Simulation summary

PET-OMat-S (machine-learned potential) run on CuCdO2 (space group Pmc21, orthorhombic) (remark: doubtful: it relaxed to a cell whose proportions differ from the given one's by over 8%; without LO-TO splitting) finished: ω_max(Γ) = 460 cm⁻¹
DFT (LDA) run on tetradymite-type Sb2SeTe2, +2% biaxial strain in (0001), no Poisson relaxation (remark: without LO-TO splitting) finished: ω_max(Γ) = 174 cm⁻¹ [lab value: unstrained Sb2SeTe2 (rhombohedral tetradymite-type, R-3m): highest zone-centre phonon = 168 cm⁻¹ (300 K, polarised micro-Raman)]
DFT-PBEsol run on Zn2CaAs2 (space group P-3m1, trigonal) (remark: without LO-TO splitting) finished: ω_max(Γ) = 214 cm⁻¹
LDA+SOC run on In3SbP2 (space group I-4m2, tetragonal), -0.5% biaxial strain parallel to (110) (remark: without LO-TO splitting) finished: ω_max(Γ) = 307 cm⁻¹ [lab value: In3SbP2 (alloy, F-43m): highest zone-centre phonon = 295 cm⁻¹ (film, room-temperature Raman scattering)]